DFT results

Al1 Ga1 Li2 O4 (space group Pmn2<sub>1</sub>) by rSCAN => energy of formation -2.63 eV/atom
SrAg4Zn (space group P-6m2), +2% biaxial strain in the (0001) plane by r²SCAN => volume 21.6 Å³/atom
hcp Ti by GGA-PBEsol => volume 16.6 Å³/atom; vs experiment: volume = 17.66 Å³/atom (diffraction)
Ruddlesden-Popper Ba<sub>2</sub>ZrO<sub>4</sub> (space group I4/mmm) by PET-OMAD-S (machine-learned potential) => shear modulus (Hill average) 56.15 GPa, Young's modulus (Hill average) 144.1 GPa, elastic constant C11 217.7 GPa, elastic constant C12 53.06 GPa, elastic constant C13 66.46 GPa, elastic constant C33 187.5 GPa
NbAsO5 (space group P4/nmm) by PET-MAD-S 1.6 (machine-learned potential) => elastic constant C44 44.84 GPa, Poisson's ratio (Hill average) 0.262, longitudinal speed of sound in a polycrystal 6.082 km/s, transverse speed of sound in a polycrystal 3.455 km/s, elastic Debye temperature 485.8 K
Al2 Ga2 N7 Y3 (space group R3m) by r²SCAN => volume 11.3 Å³/atom
ZnAl<sub>2</sub>O<sub>4</sub> spinel (space group Fd-3m), +1% uniaxial strain along [110], other dimensions held by GGA-PBEsol => mean electron mass 0.34 m_e
Pt2 S1 Se5 Sn1 (space group P3m1), -3.6% biaxial strain in the (0001) plane by HSE06+D3 => calculated band gap 1.20 eV
Au4 V1 (space group C2/m), +2.4% shear strain between [010] and [100] by GGA-PBEsol => density of states within about 0.4 eV of the Fermi level 0.764 states/eV per atom, energy relative to the unstrained cell 2.133 meV/atom, shear stress 1.733 GPa
Mo2 N2 Ru1 Si1 (space group P4mm) by r²SCAN+rVV10 => calculated band gap 0.00 eV
Ag1 Y2 (space group P-62m), at 1 GPa by GGA-PBEsol => density of states within about 0.2 eV of the Fermi level 0.789 states/eV per atom
SnPt2STe4Se (space group Cm), +3% shear strain between [001] and [010] by LDA => density of states within about 0.2 eV of the Fermi level 0.210 states/eV per atom
Bi3 Fe1 La2 Rh4 (space group P-4m2) by AM05 (remark: not the ground state) => net moment 0.30 μB/atom
Br1 F2 Na1 (space group R-3m), at 15 GPa by SCAN+rVV10 => hole mass (harmonic mean over directions) 0.776 m_e
C14H18Ag2Cl4N2 (space group C2/m) by PBEsol+D3(BJ) (remark: doubtful) => hole mass (harmonic mean over directions) 2.776 m_e
Al4 As3 Ga1 P2 (space group R3m), +1.8% shear strain between [11-20] and [0001] by AK13 => hole mass (harmonic mean over directions) 0.344 m_e
Fe1 Ir1 Ni6 (space group P4/mmm) by LDA => net moment 0.78 μB/atom
Pd2Cu3 (space group I4/mmm) by PET-MAD-S 1.6 (machine-learned potential) => volume 12.9 Å³/atom
Ag3 Ni5 (space group Fmmm), -2.4% uniaxial strain along [100] by r²SCAN => volume 13.0 Å³/atom
CaMg5As4 (space group P-3m1) by PET-MAD-S 1.6 (machine-learned potential) => volume 22.2 Å³/atom
Cd3Hg4S3Se4 (space group R3m) by MACE-MPA-0 (machine-learned potential) (remark: without LO-TO splitting) => top optical phonon 223 cm-1
In4 S4 Si1 (space group Cc) by SevenNet-l3i5 (machine-learned potential) => volume 27.0 Å³/atom
Cu2 Hf1 Te3 (space group P2<sub>1</sub>/m) by r²SCAN+D3(BJ) => volume 25.5 Å³/atom; vs experiment: Cu2 Hf1 Te3 (C2/m): volume = 24.42 Å³/atom (diffraction)
C1 S14 (space group R-3m), -1.5% biaxial strain in the (0001) plane by r²SCAN+D3(BJ) => calculated smallest direct gap 2.745 eV